DFT results

1. Ta4InTe4Se4 in F-43m, (001) surface plane, film thickness 5.5 Å: GGA-PBEsol surface formation energy 0.40 J/m^2
2. AlCo3 in Pm-3m: PET-OMat-S (machine-learned potential) Voigt–Reuss–Hill shear modulus 43.21 GPa, VRH-averaged elastic modulus E 119.6 GPa, ΔH_mix from the Fm-3m end members Al and Co -194.0 meV atom⁻¹, Poisson's ratio (Voigt–Reuss–Hill average) 0.384, aggregate compressional wave velocity VP 5.552 km/s, polycrystalline transverse sound velocity 2.413 km/s
3. oP10-iron tetraboride: PET-OMat-S (machine-learned potential) ΔHf -0.18 eV/atom
4. IrCoGeSi, (100) film, about 14 Å thick (on the ordered crystal's own axes), with Pd for the outermost Ge: GGA-PBE density of states within about 0.2 eV of the Fermi energy 0.573 states/eV per atom, spin polarization near the Fermi level -30.90 %, highest spin magnetic moment among all atomic sites 1.140 μ_B
5. RhAsI in P3m1, sheet, 2 layers: PBE+D3(BJ) cleavage energy Ecl 0.85 J/m^2
6. MoWS4 in P-6m2, neutral O interstitial, 24-atom cell: rSCAN calculated largest Eg near the Fermi energy 0.804 eV, calculated energy gap between occupied and unoccupied states 0.804 eV; vs experiment: undoped MoWS4 (alloy, P63/mmc): band gap = 1.4 eV (photoluminescence at ambient conditions)
7. Ti4Ge2Ni3Si3 in C2: r²SCAN density of states within about 0.4 eV of the Fermi energy 0.716 states/eV per atom
8. LuFeGaO4 in R3m, neutral hydrogen at an interstitial site, cell size N_atoms = 28: GGA-PBE greatest distance moved by any host atom 0.371 angstrom
9. WMo5 in P2/m: LDA density of states within about 0.2 eV of the Fermi energy 0.590 states/eV per atom
10. WMo6 in C2/m: GGA-PBEsol volume per atom 15.4 Å3/atom
11. Nb4C2PS in P-6m2, neutral S vacancy, under +2.4% of biaxial strain in the (0001) plane, 32-atom cell, from the pure elements: GGA-PBE ΔEf 2.43 eV
12. BAs in P3m1, sheet, 2 layers: rev-vdW-DF2 average distance from each atom to its closest neighbor 1.956 angstrom, thickness t measured between outermost atomic centres 3.748 angstrom, mean interlayer spacing ⟨d⟩ 3.695 angstrom